First-principles data

According to r²SCAN+rVV10, the (100) surface plane of La3GaO (Pm-3m) has a surface energy of 1.0 J/m2.
At the r²SCAN+rVV10 level, Ho3GeTe2 (Fddd) shows a volume of 27 Å³/atom.
According to PET-MAD, by classical dynamics at 300 K, Y3Rh2Si3 (Cmcm) (temperature: 1200) has a linear thermal expansion at 300 K in dynamics under a universal potential of 10.5 10⁻⁶/K.
At the DFT-r2SCAN level, TiFe14Ga (Cmmm) shows a formation energy of -0.1 eV/atom.
According to DFT-r2SCAN, a neutral vacancy on the Sc sublattice in CaScIn6 (P4/mmm) has a change of the net moment by a vacancy of 0.00 μB.
At the optB86b-vdW level, GeSi2As3 (C2/m) shows a barrier to sliding of 2.57 meV/Å² and a barrier to sliding, at the harder gap if there are two of 2.57 meV/Å².
According to DFT-HSE06, ordered Ga0.5Al0.5Sb (P-4m2) has a theoretical least direct gap of 1.22 eV and a theoretical band gap with spin-orbit coupling of 0.84 eV.
At the DFT-r2SCAN level, MoPt (Pmma) shows a formation energy of -0.3 eV/atom.
According to r²SCAN+rVV10, the (110) surface plane of CsSH (P21/m) has a surface energy of 0.2 J/m2.
At the DFT-r2SCAN level, the (10-11) surface plane of Sc3SnN2 (P63/mmc) shows a surface energy of 1.5 J/m2.
According to r²SCAN+rVV10, the (20-1) surface of Hg2InBi5 (Cm) has a surface energy of 0.5 J/m2.
According to DFT-r2SCAN, an interstitial Cu atom in Sc2GeN (P63/mmc) has a binding energy of one added Cu atom of -0.55 eV, a volume that one added Cu atom takes up of 12.9 Å³ and a change of the cell's net moment with one Cu atom added of 0.00 μB.
At the r²SCAN+U level, LiMoO3 (Cc) shows a volume of 10 Å³/atom.
At the DFT-r2SCAN level, Fe5In2Si (I4/mmm) shows a bulk modulus of 123 GPa.
Experimentally, La2Mo2O7 (Pnnm) has a volume of 13.05 Å³/atom (diffraction). According to r²SCAN+U, La2Mo2O7 (Pnnm) has a volume of 13 Å³/atom.
According to r²SCAN0, RbSr23Zr4O32 (Cmmm) has a volume of 17 Å³/atom.